DFT results

[DFT (PBEsol)] Sc3In3Ga2N8 (P2/m), +1.2% biaxial strain in the (010) plane (remark: without LO-TO splitting): highest-frequency Γ mode without LO–TO splitting = 613 cm-1
[r2SCAN meta-GGA] cubic CaZrF6 (Fm-3m), +1.6% biaxial strain in the (001) plane (remark: without LO-TO splitting): highest-frequency Γ mode without LO–TO splitting = 611 cm-1 [measured: unstrained CaZrF6 (Fm-3m): highest zone-centre phonon = 637 cm⁻¹ (powder, 295 K, micro-Raman)]
[PET-OMat-S+D3(BJ) (machine-learned potential)] cubic LiTiRuAs (#216) (remark: without LO-TO splitting): highest-frequency Γ mode without LO–TO splitting = 436 cm-1
[r2SCAN meta-GGA] Rb4Pt2S2TeSe (Cm) (remark: without LO-TO splitting): highest-frequency Γ mode without LO–TO splitting = 307 cm-1
[DFT (PBEsol)] ZrO (Fm-3m), on the lattice of ZrC (remark: without LO-TO splitting): highest-frequency Γ mode without LO–TO splitting = 313 cm-1
[DFT (PBEsol)] orthorhombic SrP (#71) (remark: without LO-TO splitting): highest-frequency Γ mode without LO–TO splitting = 435 cm-1
[r2SCAN meta-GGA] tetragonal TaNbCu3Ru3 (#99) (remark: without LO-TO splitting): highest-frequency Γ mode without LO–TO splitting = 243 cm-1
[MACE-MPA-0 (machine-learned potential)] Li2TiSe3 (Imm2) (remark: without LO-TO splitting): highest-frequency Γ mode without LO–TO splitting = 339 cm-1
[HSE06 hybrid DFT] tetragonal ZrTiAg (#123) (remark: without LO-TO splitting): highest-frequency Γ mode without LO–TO splitting = 268 cm-1
[DFT (PBEsol)] trigonal SnGe (#156) (remark: without LO-TO splitting): highest-frequency Γ mode without LO–TO splitting = 232 cm-1
[HSE06 hybrid DFT] tetragonal YZnNiPb2 (#119) (remark: without LO-TO splitting): highest-frequency Γ mode without LO–TO splitting = 177 cm-1
[r2SCAN meta-GGA] orthorhombic AlBNP (#26) (remark: without LO-TO splitting): highest-frequency Γ mode without LO–TO splitting = 883 cm-1
[DFT (PBEsol)] HgSn2ZnS4 (C2/m) (remark: without LO-TO splitting): highest-frequency Γ mode without LO–TO splitting = 353 cm-1
[DFT (PBEsol)] orthorhombic RbAu2PSe4 (#23), 1.5 GPa (remark: without LO-TO splitting): highest-frequency Γ mode without LO–TO splitting = 415 cm-1
[PET-OMat-S (machine-learned potential)] CuAl2-type Ta2Ni (remark: without LO-TO splitting): highest-frequency Γ mode without LO–TO splitting = 322 cm-1
[DFT (PBEsol)] orthorhombic ZrPtPdAu (#47) (remark: without LO-TO splitting): highest-frequency Γ mode without LO–TO splitting = 179 cm-1
[DFT (PBEsol)] cubic CaPdBi (#216) (remark: without LO-TO splitting): highest-frequency Γ mode without LO–TO splitting = 188 cm-1
[PBEsol+D3(BJ)] rhombohedral MgHgS2 (#160) (remark: without LO-TO splitting): highest-frequency Γ mode without LO–TO splitting = 356 cm-1
[r2SCAN meta-GGA] trigonal AgAlSe2 (#156), +0.5% axial strain in the [1-100] direction (remark: without LO-TO splitting): highest-frequency Γ mode without LO–TO splitting = 362 cm-1
[MACE-MPA-0 (machine-learned potential)] GdSnC (P4/nmm), on the lattice of GdSnO (remark: without LO-TO splitting): highest-frequency Γ mode without LO–TO splitting = 427 cm-1
[DFT (PBEsol)] tetragonal Na2CuPS4 (#121) (remark: without LO-TO splitting): highest-frequency Γ mode without LO–TO splitting = 517 cm-1
[HSE06 hybrid DFT] tetragonal CaMg2Pt3 (#123) (remark: without LO-TO splitting): highest-frequency Γ mode without LO–TO splitting = 322 cm-1
[PET-MAD-S 1.6 (machine-learned potential)] hexagonal W2P3 (#187) (remark: without LO-TO splitting): highest-frequency Γ mode without LO–TO splitting = 543 cm-1
[r2SCAN meta-GGA] tetragonal Sr2HfO3F2 (#129) (remark: without LO-TO splitting): highest-frequency Γ mode without LO–TO splitting = 754 cm-1
[r2SCAN meta-GGA] tetragonal LiAuCl2 (#122) (remark: without LO-TO splitting): highest-frequency Γ mode without LO–TO splitting = 355 cm-1
[HSE06 hybrid DFT] tetragonal LaNi2Si2 (#139) (remark: without LO-TO splitting): highest-frequency Γ mode without LO–TO splitting = 325 cm-1
[HSE06 hybrid DFT] tetragonal HfRh2Fe (#123) (remark: not the ground state; without LO-TO splitting): highest-frequency Γ mode without LO–TO splitting = 227 cm-1
[r2SCAN meta-GGA] monoclinic Ga2Al3As5 (#8), 4 GPa (remark: without LO-TO splitting): highest-frequency Γ mode without LO–TO splitting = 392 cm-1
[DFT (PBEsol)] Cs2RbTlPd2S4 (Cm), +2.25% shear strain between [001] and [010] (remark: without LO-TO splitting): highest-frequency Γ mode without LO–TO splitting = 323 cm-1
[HSE06 hybrid DFT] HfFeNiSi2 (I-4m2), -0.8% uniaxial strain along [001] (remark: without LO-TO splitting): highest-frequency Γ mode without LO–TO splitting = 546 cm-1
[PET-MAD-S 1.6 (machine-learned potential)] orthorhombic Ti2Cr (#63), +1.2% axial strain in the [010] direction (remark: without LO-TO splitting): highest-frequency Γ mode without LO–TO splitting = 269 cm-1
[r2SCAN meta-GGA] orthorhombic Cs2TlPO4 (#44) (remark: without LO-TO splitting): highest-frequency Γ mode without LO–TO splitting = 1020 cm-1